DFT results

| crystal | symmetry | method | bulk modulus [GPa] | lab value |
|---|---|---|---|---|
| SiGe3N4O2 | P1 | MACE-MPA-0+D3(BJ) (machine-learned potential) | 90 | - |
| antiperovskite Sr3PbO | Pm-3m | MACE-MPA-0 (machine-learned potential) | 45 | - |
| ScHfZr3AlN2 | P3m1 | SevenNet-l3i5 (machine-learned potential) | 133 | - |
| CoPtCu | P3m1 | DFT-PBEsol | 222 | - |
| K8LiAlP4 | C2/m | DFT-PBE | 14 | - |
| Sn2GeSe6 | C2/m | PBE+D3(BJ) | 34 | - |
| Cu2WP2Cl2 | Fmm2 | PBE+D3(BJ) | 26 | - |
| In4AsN3 | P-43m | r²SCAN+rVV10 | 110 | - |
| Co2PdNi | R-3m | MACE-MPA-0 (machine-learned potential) | 185 | - |
| Ta2NbCr3N6 | P31m | PET-OMat-S (machine-learned potential) | 195 | - |
| Sc2GeSiO7 | Cm | SevenNet-0+D3(BJ) (machine-learned potential) | 140 | - |
| ScNbSi4 | F222 | PET-OMat-S (machine-learned potential) | 129 | - |
| rock-salt PbTe | Fm-3m | DFT-PBEsol | 45 | bulk modulus 39.8 GPa |
| theta-TaN | P-6m2 | MACE-MPA-0 (machine-learned potential) | 404 | bulk modulus 351 GPa (powder, in situ high-pressure X-ray diffraction) |
| InGaS2 | P3m1 | PBE+D3(BJ) | 32 | - |
| WSiC2 | P63mc | SevenNet-l3i5 (machine-learned potential) | 291 | - |
| CaPb3I8 | P-3m1 | PBE+D3(BJ) | 14 | - |
| Co5Ni | P2/m | SevenNet-l3i5 (machine-learned potential) | 136 | - |
| LaYB4C4 | P4/m | DFT-PBE | 167 | - |
| In3GaS4 | Pm | DFT-PBEsol | 34 | - |
| SiGe5N8 | I-4 | MACE-MPA-0 (machine-learned potential) | 187 | - |
| Mg3Hg3SeS5 | Cm | PET-OMat-S (machine-learned potential) | 50 | - |
| SnGeO4 | Cmmm | DFT-PBEsol | 211 | - |
| AlFe2Co3 | P-3m1 | MACE-MPA-0 (machine-learned potential) | 208 | - |
| Sc3AlGa2N6 | C2/m | PET-OMAD-S (machine-learned potential) | 226 | - |
| RuNiAl3 | I4mm | SevenNet-l3i5 (machine-learned potential) | 143 | - |
| Ga4ScAl3P8 | Fmm2 | PET-MAD-S 1.6 (machine-learned potential) | 78 | - |
| CoPtNi | I4mm | PET-OMat-S (machine-learned potential) | 192 | - |
| Ir6Pt | R-3m | PET-MAD-S 1.6 (machine-learned potential) | 270 | - |
| Rb8SeS3 | Pm-3m | DFT-PBE | 15 | - |
| Ge2NBr | Pmn21 | rVV10 | 28 | - |
| PdNi3 | P21/m | MEAM (force field) | 187 | - |